Crystal  Space group  System  Theory  Remark  Result  observed
SnPbBa₂O₆  P4/mmm, no. 123  uniaxially strained by -1.5% along [100]  DFT-PBEsol  -  unit cell dimension c 4.226 Å; ρ 7.790 g/cm^3; average nearest-neighbor distance 2.244 Å; shortest bond length from O to its first coordination sphere 2.046 Å; distance from O to its farthest first-shell neighbor 2.146 Å; mean strain normal to the load axis 0.381 %  -
wurtzite GaN  P63mc  -  DFT-PBEsol  -  V/N 11.4 A^3/atom  volume = 11.52 Å³/atom (diffraction)
wurtzite ZnS  P63mc  -  DFT-PBEsol  -  me* 0.17 mₑ  electron mass = 0.28 m_e (experimental value quoted from Madelung's 1992 compilation)
Al₂GaIn₄P₇  R3m, no. 160  [0001] axis strained by -3%, remaining dimensions unchanged  GFN1-xTB (tight binding)  -  strain energy 8.528 meV atom⁻¹; longitudinal stress in uniaxial tension (+) or compression (−) -3.783 GPa  -
MoZrN₂  P3̄m1, no. 164  at 5 GPa  PBE+SOC  doubtful  D(E) averaged from about 0.2 eV below to about 0.2 eV above EF 0.308 states/eV per atom  -
AuSbAsBr  R3m, no. 160  -  AM05  -  D(E) averaged from about 0.2 eV below to about 0.2 eV above EF 0.639 states/eV per atom; Fermi velocity averaged over the Fermi surface 5.325 10⁵ m/s  -
InSc₄YN₆  C2, no. 5  -  DFT-r2SCAN  -  me* 0.36 mₑ  -
KTaO3  Pm-3m  +1.6% biaxial strain in the (111) plane  MACE-MPA-0 (machine-learned potential)  -  strain energy 6.683 meV atom⁻¹; average in-plane stress (σxx + σyy)/2 (tensile > 0) 5.058 GPa  -